## orthorhombic Ir9O [#63], (010) facet, slab: large
DFT (r2SCAN) results
r²SCAN adsorption energy of H: -1.11 eV
CH3 adsorption energy using the regularized-restored SCAN (r²SCAN) functional: 0.38 eV
difference in adsorption energy (H minus CH3) at the r2SCAN level: -1.49 eV

## cubic Ti3Ni2Zn [#227]
DFT (r2SCAN) results
mean atomic volume: 14.1 Å3/atom

## NaBa7MnMo7O32 [P-4]
r2SCAN+rVV10 results
total magnetic moment per atom: 0.00 μ_B/atom

## alpha-gallium(III) phosphate
hybrid DFT (HSE06) results
theoretical minimum direct band gap: 6.77 eV
density: 3.42 g cm⁻³
experimental value: band gap 7.1 eV, density 3570 kg/m³

## Bi12Ga11BO48 [Cmmm]
hybrid DFT (HSE06) results
total magnetic moment per atom: 0.00 μ_B/atom

## monoclinic Li4CaGd2Al2N6 [#12]
DFT (r2SCAN) results
incompressibility: 116 GPa

## monoclinic Ba2Pt3O8 [#12]
hybrid DFT (HSE06) results
theoretical minimum direct band gap: 2.60 eV

## orthorhombic NaAlHfO4 [#62], start: r²SCAN
G0W0 from r2SCAN results
lowest direct QP gap from one-shot GW starting from r2SCAN: 7.12 eV
difference between the direct and fundamental band gaps (G0W0 from r2SCAN): 0.07 eV

## trigonal Au2Ti4N3 [#164]
DFT (r2SCAN) results
r2SCAN full-QHA average linear CTE at 300 K: 10.4 ppm/°C
fraction of the positive contribution to thermal expansion canceled by modes with negative Grüneisen parameters at 300 K (r2SCAN): 0.00 %
r²SCAN coefficient of thermal expansion along the direction of lowest expansion at 300 K: 8.0 ppm/°C
largest principal value of the r²SCAN thermal expansion tensor at 300 K: 10.5 ppm/°C

## Ni37Os2O40 [P1]
r2SCAN+U results
shear elastic modulus: 93 GPa
E-modulus: 242 GPa

## Y2BeS4 [Pnma]
DFT (r2SCAN) results
shear elastic modulus: 33 GPa
E-modulus: 85 GPa

## La2B4O9 [P-1], (100) surface
DFT (r2SCAN) results
surface energy per unit area: 0.84 J m⁻²

## rhombohedral Tl7HgRu8O28 [#166]
DFT (r2SCAN) results
E_f: -1.02 eV per atom

## orthorhombic RbAg2I3 [#62]
hybrid DFT (HSE06) results
theoretical band gap: 3.25 eV

## zinc-blende GeC [F-43m]
DFT (r2SCAN) results
density: 5.88 g cm⁻³
cohesion energy: 5.36 eV per atom

## tetragonal W3ReGa [#129]
DFT (r2SCAN) results
shear elastic modulus: 161 GPa
E-modulus: 407 GPa